1. hexagonal MnSb: AM05 magnetic moment per atom 1.43 μB per atom [experiment: saturation moment per atom = 1.76 μB (NiAs type)]
2. PdGe (P6_3/mmc): LDA (remark: without LO-TO splitting) highest phonon wavenumber at q = 0 (without LO–TO splitting) 249 cm⁻¹
3. fcc Ir (Fm-3m): PBEsol average volume per atom 14.0 A^3/atom [experiment: volume = 14.15 Å³/atom (diffraction)]
4. ordered EuCd0.5Zn0.5 (P4/mmm), at 3 GPa: RPBE Fermi-surface average of v_F 5.395 10⁵ m/s, maximum atom-resolved spin moment 6.955 μ_B
5. Sn3Si3C2 (P3m1): LDA density ρ 4.586 g cm⁻³, average nearest-neighbor distance ⟨d_NN⟩ 2.265 Å, cell length a 3.911 Å, unit-cell parameter c 12.69 Å, first-shell ⟨d⟩ at the Sn site 2.384 Å
6. ordered WS0.5SeTe0.5 (P3m1), P3m1 order with 10% unlike pairs: r2SCAN+D3(BJ) formation energy -0.53 eV atom⁻¹
7. wurtzite InAs (P6_3mc), -1% biaxial strain in the (11-20) plane: PET-OMat-S (machine-learned potential) (remark: without LO-TO splitting) highest phonon wavenumber at q = 0 (without LO–TO splitting) 202 cm⁻¹ [experiment: InAs (P63mc): highest zone-centre phonon = 217.2 cm⁻¹ (nanostructure, 78 K, Raman scattering)]
8. BaSb2 (P21/m), -3% uniaxial strain along [010]: PET-MAD-S 1.6 (machine-learned potential) energy relative to the unstrained structure 4.348 meV atom⁻¹, stress along the uniaxial loading direction (positive for tension) -1.304 GPa
9. cristobalite-like BPO4: HSE06@PBE theoretical band gap 9.42 eV
10. CaPbSn2O6 (Amm2): PBEsol (remark: doubtful) directional harmonic mean hole mass ⟨1/m_h*⟩⁻¹ 1.496 m₀
11. ordered MoSe1.25Te0.75 (Pm), -1.5% biaxial strain in the (001) plane, other dimensions held: PBE+D3(BJ) energy relative to the unstrained structure 6.123 meV atom⁻¹, average in-plane stress (tensile positive) -3.141 GPa
12. Na3Cl2Br (P-6m2): MACE-MPA-0 (machine-learned potential) lowest Γ-point phonon frequency excluding acoustic modes (imaginary reported as negative) 49.26 cm⁻¹
13. SnMgO2 (P-6m2): PBE (remark: doubtful: the cell is unstable against strain in DFT) elastic constant C11 90.69 GPa, elastic constant C12 110.2 GPa, elastic constant C13 59.46 GPa, elastic constant C33 146.4 GPa, elastic constant C44 37.13 GPa
14. Mo2Ta3 (Fmmm), on the lattice of W3Mo2: PBE theoretical band gap 0.00 eV
15. GeBiSbTe4, nanosheet: PBE (remark: doubtful) directional harmonic mean hole mass ⟨1/m_h*⟩⁻¹ 0.634 m₀
16. HgEuO2 (P6_322): PBE+U average volume per atom 19.1 A^3/atom
17. rock-salt TiC (Fm-3m), at 5 GPa: PBEsol average volume per atom 9.7 A^3/atom [experiment: TiC (Fm-3m) at ambient pressure: volume = 10.13 Å³/atom (diffraction)]
18. GaAlSc4N6 (C2/m): r²SCAN average volume per atom 10.5 A^3/atom
19. AlFeCo2 (Cmmm), Cmmm order with 67% unlike pairs: PBE theoretical band gap 0.00 eV
20. Pt3TiSi3Ge (Pm), +2% uniaxial strain along [010]: PBE distance from Pt to its farthest first-shell neighbor 2.919 Å, ⟨ε_⊥⟩ -0.641 %
21. HfNiAs (Pnma): PBE average volume per atom 15.2 A^3/atom
22. YSc2In2N5 (Immm), +1% biaxial strain in the (100) plane: PBEsol average volume per atom 12.6 A^3/atom
23. Sn3WS7Se (P3m1): PBEsol density of states N(E) averaged over approximately E_F ± 0.4 eV 0.205 states/eV per atom
24. Bi2OSeCl2 (P-4m2): PW91 directional harmonic mean hole mass ⟨1/m_h*⟩⁻¹ 0.650 m₀
25. rhombohedral LaAlO3 (R-3c), at 9 GPa: HSE06 theoretical band gap 5.38 eV [experiment: LaAlO3 (R-3c) at ambient pressure: band gap = 5.6 eV (single crystal, optical measurement)]
26. ordered Ga0.5Al1.5O3 (Cm), +1.6% uniaxial strain along [001]: SevenNet-l3i5 (machine-learned potential) average volume per atom 10.1 A^3/atom
27. SnCuO2 (Imma), -1% biaxial strain in the (100) plane: PBEsol magnetic moment per atom 0.07 μB per atom
28. Sn2PdAu (P-3m1): PET-MAD-S 1.6 (machine-learned potential) formation energy -0.31 eV atom⁻¹
29. VMoSe4 (P-6m2), on the lattice of MoVS4: rev-vdW-DF2 density of states N(E) averaged over approximately E_F ± 0.2 eV 0.477 states/eV per atom, spin polarization ratio near the Fermi energy -7.66 %, maximum atom-resolved spin moment 0.339 μ_B
30. Sr2HfTiO6 (I4/m), +2.4% biaxial strain in the (110) plane: PBEsol average in-plane stress (tensile positive) 8.437 GPa
31. NbZrCl6 (Fm-3m): RPBE density of states N(E) averaged over approximately E_F ± 0.2 eV 0.714 states/eV per atom
32. AlCd (Fd-3m): rSCAN (remark: doubtful) density of states N(E) averaged over approximately E_F ± 0.2 eV 0.346 states/eV per atom